Computed values

Zr₂Te₃Cl₄ (Cm) by r²SCAN+rVV10 => calculated minimum direct band gap 1.63 eV
AcFeO₃ (Imma) by HSE => calculated minimum direct band gap 3.74 eV, density ρ 8.75 g/cc, energy relative to competing phases -89 meV/atom
sodium cuprate(III) (NaCuO₂) (Cmcm) by HSE => calculated minimum direct band gap 2.88 eV
KLuZnSe3 (Cmcm) by HSE => calculated minimum direct band gap 3.13 eV
Mg4CoO5 (I4/m) by r²SCAN+U => calculated minimum direct band gap 3.42 eV
K₂Na₂SiSe₄ (Ibam) by r²SCAN+rVV10 => calculated minimum direct band gap 2.61 eV
NH₄SnI₃ (R3m) by HSE => calculated minimum direct band gap 0.98 eV
Rb₆PtS₂ (Immm) by HSE => calculated minimum direct band gap 2.79 eV
C-type lutetium pyrosilicate by r²SCAN => calculated minimum direct band gap 5.31 eV [experimental value: optical gap 7.15 eV (10 K, exciton peak in synchrotron VUV luminescence excitation)]
KCaSb (F-43m) by HSE => calculated minimum direct band gap 2.57 eV
KNaPdH2 (P4/nmm) by HSE => calculated minimum direct band gap 1.59 eV, density ρ 3.16 g/cc, energy relative to competing phases 28 meV/atom
vanadium tetrafluoride (VF₄) (P2₁/c) by r²SCAN+rVV10 => calculated minimum direct band gap 1.56 eV
GaAl(BO₃)₂ (R-3) by HSE => calculated minimum direct band gap 7.06 eV, density ρ 4.33 g/cc, energy relative to competing phases 12 meV/atom
Rb6Ag2OS (Fm-3m) by HSE => calculated minimum direct band gap 1.59 eV
NiMnF₆ (R-3) by PBE+U => calculated minimum direct band gap 2.59 eV
CdZn₃Te₄ (P-43m) by HSE => calculated minimum direct band gap 1.91 eV, density ρ 5.57 g/cc, energy relative to competing phases 10 meV/atom
Cs3NiO2(O2)2 (C2/c) by r²SCAN+U => calculated minimum direct band gap 0.50 eV
RbIn₂SbO₆ (C2/m) by HSE => calculated minimum direct band gap 4.11 eV
LiInI₂ (I4/mcm) by HSE => calculated minimum direct band gap 1.13 eV
CsTa(AsO₄)₂ (C2/m) by HSE => calculated minimum direct band gap 4.91 eV
calcium nitride bromide (Ca₂NBr) (R-3m) by HSE => calculated minimum direct band gap 3.60 eV, density ρ 3.54 g/cc, energy relative to competing phases -112 meV/atom
LiAlTiO₄ (Imma) by HSE => calculated minimum direct band gap 4.34 eV
KN3 (R-3m) by HSE => calculated minimum direct band gap 6.02 eV
RbNaBeF₄ (P3m1) by HSE => calculated minimum direct band gap 8.71 eV
CsB₂F₇ (P1) by r²SCAN0 => calculated minimum direct band gap 11.61 eV, density ρ 2.85 g/cc, energy relative to competing phases -6 meV/atom
S₄O₇Cl₆ (C2) by r²SCAN+D4 => calculated minimum direct band gap 2.77 eV
Rb2MnF5 (P4/mmm) by r²SCAN => calculated minimum direct band gap 1.63 eV
KLuO₂ (P6₃/mmc) by HSE => calculated minimum direct band gap 5.42 eV
potassium hexafluorophosphate (KPF₆) (R-3) by r²SCAN0 => calculated minimum direct band gap 11.67 eV, density ρ 2.99 g/cc, energy relative to competing phases -207 meV/atom [experimental value: KPF6 (phase not stated): density 2.55 g/cm³ (298 K)]
TlAl2SbO6 (P-3) by r²SCAN+rVV10 => calculated minimum direct band gap 3.20 eV
Rb₃As₇ (R-3) by HSE => calculated minimum direct band gap 2.22 eV
manganese niobate (MnNb₂O₆) (Pbcn) by r²SCAN+U => calculated minimum direct band gap 2.77 eV